monoclinic Cu2CdGeSeS3 in Cm, monoclinic | HSE06 hybrid DFT | volume per atom: 20.9 Å³/atom
Y2HgO4 in P-3m1 | r2SCAN meta-GGA | volume per atom: 15.8 Å³/atom
monoclinic FePO4·H2O in C2/c, monoclinic | r2SCAN+U | volume per atom: 9.8 Å³/atom
monoclinic K2MoF5 in C2/c, monoclinic | r2SCAN+U | volume per atom: 17.6 Å³/atom
orthorhombic Mg3Fe2O7 in Cmc2_1, orthorhombic | r2SCAN+U | volume per atom: 9.8 Å³/atom
hexagonal TiCu5 in P-62m, hexagonal | r2SCAN meta-GGA | volume per atom: 12.2 Å³/atom
rhombohedral Sr3Sc4O9 in R3, rhombohedral | r2SCAN meta-GGA | volume per atom: 13.7 Å³/atom
hexagonal MnNiAl in P6_3/mmc, hexagonal | r2SCAN meta-GGA | volume per atom: 12.9 Å³/atom
Cu3MgFe2O8 in C2/m | r2SCAN+U | volume per atom: 14.6 Å³/atom
Ag2O3 in Fdd2 | r2SCAN meta-GGA | volume per atom: 12.5 Å³/atom; vs experiment: volume 12.36 Å³/atom (diffraction)
rhombohedral In3Te2 in R-3m, rhombohedral | r2SCAN meta-GGA | volume per atom: 31.1 Å³/atom
orthorhombic Ca2ZnSe2S in Cmc2_1, orthorhombic | HSE06 hybrid DFT | volume per atom: 24.6 Å³/atom
magnesite (MgCO3) in R-3c | r2SCAN+rVV10 | volume per atom: 9.2 Å³/atom; vs experiment: volume 9.30 Å³/atom (diffraction)
cubic Zn4TeSe3 in P-43m, cubic | r2SCAN+rVV10 | volume per atom: 23.8 Å³/atom
monoclinic YCuTe2 in P2/m, monoclinic | r2SCAN+rVV10 | volume per atom: 27.6 Å³/atom
orthorhombic Cu2CdSiSe3S in Pmn2_1, orthorhombic | HSE06 hybrid DFT | volume per atom: 21.9 Å³/atom